Computed values

orthorhombic Ti-Al compound TiAl (010) in Pmma (5.8 Å thick) was studied in HSE06, where its calculated band gap equals 0.00 eV. In the lab, bulk TiAl (P4/mmm) shows a band gap of 0 eV (metallic, no gap).